Benchmark for Ca7GeN6 (Pbcn)

Volume
- calculated, r2SCAN meta-GGA: 15.57 Å³/atom
- measured: 15.71 Å³/atom (200 K, diffraction)